CAS2 (CaAl2Si2O8) (space group P-3); DD-r2SCANH; calculated band gap: 9.08 eV
thallium hexafluoroantimonate (TlSbF6) (space group C2/m); r2SCAN50; calculated band gap: 8.06 eV
LiRhSbSc (space group F-43m); HSE06; calculated band gap: 1.15 eV
trigonal selenium (space group P3121), -0.75% (10-10) biaxial strain; HSE06+D3; calculated band gap: 2.18 eV [lab value: unstrained Se (P3121): band gap 1.85 eV]
ordered Cs0.5Rb0.5CdP (space group P4mm), -1.6% (001) biaxial strain; PBEsol0+SOC; calculated band gap: 1.82 eV
Ba3InN3 (space group P63/m), in the Ba3GaN3 lattice; HSE06; calculated band gap: 1.10 eV
FeRuScZr (space group F-43m); LAK; calculated band gap: 0.00 eV
zinc metatitanate (ZnTiO3) (space group Cmc21); HSE06; calculated band gap: 4.08 eV [lab value: ZnTiO3 (R-3): band gap 3.1 eV]
ordered Sn0.5Ge0.5 (space group P-6m2), +1.5% axial strain along [0001] at fixed cross-section; r2SCAN; calculated band gap: 0.00 eV
Ni2GaSi (space group P63/mmc), on the lattice of Ni2GaAl; HISS; calculated band gap: 0.00 eV
BLiSe2 (space group I-42d); HSE06; calculated band gap: 2.81 eV
YPdCu2 (space group Fm-3m); r2SCAN; calculated band gap: 0.00 eV
Sr2AsI (space group R-3m), +3% uniaxial strain along [1-100]; HSE06; calculated band gap: 2.19 eV
CsK3AuCl3 (space group Pm-3m), +1.5% biaxial strain in the (111) plane; HISS+SOC; calculated band gap: 4.35 eV
Al2S2Se3Zn2 (space group P-3m1); MGGAC; calculated band gap: 1.32 eV
dititanium carbide (Ti2C) (space group P-31m), in the W2C lattice; rSCAN; calculated band gap: 0.00 eV
Cu2MgSe2SiTe2 (space group C2); B3PW91; calculated band gap: 2.09 eV
BeHSbSr (space group P3m1), in the CaBeSbH lattice; PBEsol; calculated band gap: 1.29 eV
AuCdCsSe2 (space group Cmme), +1.5% (001) biaxial strain; PBEsol; calculated band gap: 1.71 eV
PbZnSe2 (space group R3m); LDA; calculated band gap: 0.57 eV
LaNi4Zn2 (space group I4/mmm); HSE12+SOC; calculated band gap: 0.00 eV
Ag2Hf2NbO10P (space group C2); r2SCAN; calculated band gap: 2.97 eV
GePdTi (space group F-43m); GW (G0W0@PBE); calculated band gap: 0.82 eV
Ba2NiO6Sb (space group Fm-3m); HSE06; calculated band gap: 0.00 eV
ordered MgSe0.5Te0.5 (space group R-3m), at p = 1 GPa; B3PW91; calculated band gap: 1.64 eV
Al2RhZr (space group Cmcm); HSE06; calculated band gap: 0.00 eV
kesterite-type copper zinc tin sulfide, -4.5% axial strain along [001] at fixed cross-section; B1WC; calculated band gap: 1.28 eV
pyrophyllite dehydroxylate (Al2O11Si4), +0.75% (001) biaxial strain; HSE06+D3(BJ); calculated band gap: 6.14 eV
CdPb3S2Se2 (space group R-3m); r2SCAN; calculated band gap: 0.83 eV
PtSSe7Zr3 (space group P3m1); HSE06+D3(BJ); calculated band gap: 0.21 eV
aluminium tantalate (AlTaO4) (space group F-43m); OFR2; calculated band gap: 4.95 eV
Co2SiZn2 (space group P-3m1); HISS; calculated band gap: 0.00 eV